Simulation summary

According to hybrid DFT (HSE06), Heusler MnCo2Si (Fm-3m) has a net magnetic moment of the simulation cell (spin only) of 40.45 μB and a largest atomic spin magnetic moment of 3.460 μB. In the lab, it shows an ordered moment of 3.6 μB (L21, for Mn).
According to PET-OMAD-S (machine-learned potential), Ga$_{3}$AlAg$_{4}$Se$_{8}$ (P1, #1) has a bulk modulus B$_{0}$ of 57 GPa.
According to DFT (r2SCAN), AlTi$_{3}$C (Pm-3m, #221) has a near-Fermi-level density of states (DOS, window half-width ≈ 0.4 eV) of 0.638 states/eV per atom, a polycrystalline shear modulus in the Voigt-Reuss-Hill approximation of 107.8 GPa, an E$_{VRH}$ of 264.8 GPa, a C11 of 337.0 GPa, a C12 of 75.30 GPa and a C44 of 94.67 GPa. In the lab, AlTi3C (Pm-3m) shows a shear modulus of 83.4 GPa (powder) and a Young's modulus of 208.9 GPa (powder).
At the DFT (r2SCAN) level, the (10-10) surface of Pt7Au2 (P-31m) (8.4 Å film) shows a near-Fermi-level density of states (DOS, window half-width ≈ 0.2 eV) of 1.437 states/eV per atom.
According to optPBE-vdW, neutral $\mathrm{O_{i}}$ in CuRb$_{4}$Si$_{2}$O$_{7}$ (P-1, #2) (28-atom host supercell) has a net magnetic moment of the simulation cell (spin only) of 2.006 μB and a largest atomic spin magnetic moment of 0.528 μB.
At the DFT (r2SCAN) level, the (010) surface of Sc2InN3 (Pmmn) (6.8 Å film) shows an electron affinity (EA) of 2.52 eV.
According to DFT (PBEsol), Cr substituting for Fe (site 4 of 4) in MnFe9Co2 (P4/mmm) (1 in 18) (remark: doubtful) has a near-Fermi-level density of states (DOS, window half-width ≈ 0.4 eV) of 0.932 states/eV per atom, a spin polarisation near the Fermi level of 10.08 %, a net magnetic moment of the simulation cell (spin only) of 46.61 μB and a largest atomic spin magnetic moment of 2.560 μB.
At the DFT (PBEsol) level, Cd$_{3}$Se$_{2}$Te (I-4m2, #119) (remark: doubtful: it relaxed to a cell whose proportions differ from the given one's by over 8%) shows a bulk modulus B$_{0}$ of 48 GPa.